Calculated properties

compound  symmetry  case  expt.  theory  V/N [Å3/atom]
Mg0.875Cr0.125O  Fm-3m  random alloy  -  r²SCAN  9.5
(V0.25Nb0.75)2B3  Cmcm  random mixed crystal  -  r²SCAN  9.7
Fe0.75Cu2.25Sn  P63/mmc  random mixed crystal  -  r²SCAN  14.2
Cu2Cd0.25Mn0.75SnS4  I-42m  random mixed crystal  -  r²SCAN  20.5
TiBr2F  Immm  -  -  r²SCAN+U+rVV10  23.2
Hg0.933Ge0.067Te  F-43m  random mixed crystal  -  r²SCAN+rVV10  34.5
RuCl2F  Immm  -  -  r²SCAN+rVV10  18.9
orthorhombic AlGdO3  -  -  volume 10.38 Å³/atom (295 K, diffraction)  r²SCAN  10.4
Sc3N2  P-3m1  -  -  r²SCAN  14.1
Cu2Zn0.25Fe0.75GeSe4  I-42m  random mixed crystal  -  r²SCAN  21.6
Sr5BaO6  C2/m  -  -  r²SCAN  17.9
Ti2Sr2Sb2OF2  I4/mmm  -  -  r²SCAN  19.8
CaMg2S3O12  P63/m  -  -  r²SCAN  12.3
PbSe0.743Po0.257  Fm-3m  random alloy  -  r²SCAN+rVV10  30.8
TlHgF6  P-1  -  -  r²SCAN+rVV10  15.0
Mn0.75Fe0.25Sn2  I4/mcm  random mixed crystal  -  r²SCAN  20.6
CuAl0.1Sc0.9O2  R-3m  random mixed crystal  -  r²SCAN  12.4
SnPbTe2  P4/mmm  -  -  r²SCAN+rVV10  33.0
TiGdO3  Pnma  -  -  r²SCAN+U  11.9
AlInAg2Se4  I-4  -  -  r²SCAN+rVV10  25.9
AgC2S2O6F6  P-1  -  volume 13.86 Å³/atom (293 K, diffraction)  r²SCAN+rVV10  13.2
Sn3Se4  R-3m  -  -  r²SCAN+rVV10  26.4
CaNi0.5Fe0.5Si2O6  C2/c  random mixed crystal  -  r²SCAN+U  11.1
CrTe3  P21/c  -  -  r²SCAN+rVV10  29.2
Ni12Zr2P7  P-6  -  volume 11.93 Å³/atom (diffraction)  r²SCAN  11.8
Zn(Al0.625Ga0.375)2O4  Fd-3m  random mixed crystal  -  r²SCAN  9.8
Ti5Se3Te  I4/m  random alloy  -  r²SCAN  19.5
Co0.75Ga0.25Pt3  Pm-3m  random mixed crystal  -  r²SCAN  14.6
Al1.5Co0.5O3  R-3c  random alloy  -  r²SCAN  8.5
FeBa2O3Br  P4/nmm  -  -  r²SCAN+U+rVV10  18.6
Co0.733Ru0.267Ga  Pm-3m  random alloy  -  r²SCAN  12.2
tetragonal YOF  -  -  YOF (R-3m): volume 13.10 Å³/atom (diffraction)  r²SCAN  13.3